Q: What does PET-MAD-S 1.6+D3(BJ) (machine-learned potential) give for C14H10N4O4 [P-1] (uniaxial strain ε = -0.8% along [100])?
A: The mean atomic volume is 10 Å^3/atom.
Measurements on unstrained C14H10N4O4 (P-1) find a volume of 10.53 Å³/atom (298 K, diffraction).